First-principles data

crystal & symmetry & functional & volume per atom [A^3/atom] & measured \\
\hline
In(OH)$_2$F·H$_2$O & No. 7 & r2SCAN+rVV10 & 8 & - \\
rock-salt LaS & Fm-3m & PBE & 25 & volume = 24.24 Å³/atom (diffraction) \\
NaZn4As3 & R3m & r2SCAN & 21 & NaZn4As3 (R-3m): volume = 20.61 Å³/atom (200 K, diffraction) \\
Na2S2O6 & P21/c & PBE & 14 & - \\
ScRuSn & P-62m & r2SCAN & 19 & - \\
Rb$_2$CuTaS$_4$ & No. 70 & PBE & 30 & volume = 28.19 Å³/atom (diffraction) \\
LiCrO(AsO$_4$) & No. 7 & r2SCAN+U & 12 & - \\
Na$_3$Pt$_{13}$B$_2$ & No. 191 & r2SCAN & 17 & - \\
α-WP$_2$ & - & r2SCAN & 15 & volume = 14.60 Å³/atom (diffraction) \\
Rb$_4$Cr$_2$I$_7$Br$_2$ & No. 6 & r2SCAN+U & 45 & - \\
Na3NiF6 & P-1 & r2SCAN+U & 12 & Na3NiF6 (P21/c): volume = 12.11 Å³/atom (diffraction) \\
RbAuCl$_3$ & No. 136 & r2SCAN+rVV10 & 28 & - \\
Ra$_2$BaTeS$_2$ & No. 164 & r2SCAN+rVV10 & 38 & - \\
NaLiCoN & No. 47 & r2SCAN & 17 & - \\
YFe$_6$Co$_7$ & No. 167 & r2SCAN & 13 & - \\
Cs$_3$FeS$_5$ & No. 15 & r2SCAN+rVV10 & 34 & - \\